When C2H6Hg (space group P2_1/c) is calculated with HSE06+D3, the calculated minimum direct band gap is 5.337 eV.
When BaScGeF (space group P4/nmm) is calculated with hybrid DFT (HSE06), the calculated minimum direct band gap is 1.443 eV.
When MgBi2O4 (space group C2/m) is calculated with PBEsol+D3(BJ), the calculated minimum direct band gap is 2.120 eV.
When CsKIn2F6 (space group R3) (+2.4% biaxial strain in the (10-10) plane) is calculated with RS-DDH, the calculated minimum direct band gap is 5.833 eV.
We ran revPBE0 on SrNbNO2 (space group P4/mmm) and found that its calculated minimum direct band gap is 1.774 eV and its energy relative to the Ima2 phase is 91.22 meV per atom. When SrNbNO2 (perovskite, I4/mcm) is measured, the band gap is 1.8 eV (powder, UV-vis diffuse reflectance spectroscopy).
We ran DFT (r2SCAN) on AlInN2 (space group P3m1) and found that its calculated minimum direct band gap is 1.379 eV. Experiment gives Al0.5In0.5N (alloy, wurtzite, P63mc) an optical gap of 2.56 eV (film, sputtered on sapphire, degenerate n-type 10^20-10^21 cm-3, Burstein-Moss shifted).
When InAl3PSb3 (space group R3m) is calculated with MS2, the calculated minimum direct band gap is 0.708 eV.
We ran optB88-vdW on K2MgCl2I2 (space group I4/mmm) (at 1.5 GPa) and found that its calculated minimum direct band gap is 3.701 eV.
We ran MS-PBEl on SrCa4MgO6 (space group C2/m) and found that its calculated minimum direct band gap is 4.560 eV.
When Cd2HgZn2Te5 (space group R3m) is calculated with hybrid DFT (HSE06), the calculated minimum direct band gap is 1.117 eV.
We ran r2SCANh on BaSrAl4O4Se4 (space group C222) and found that its calculated minimum direct band gap is 3.886 eV.
When Mg7CdO8 (space group R-3m) is calculated with DFT (PBEsol), the calculated minimum direct band gap is 2.526 eV.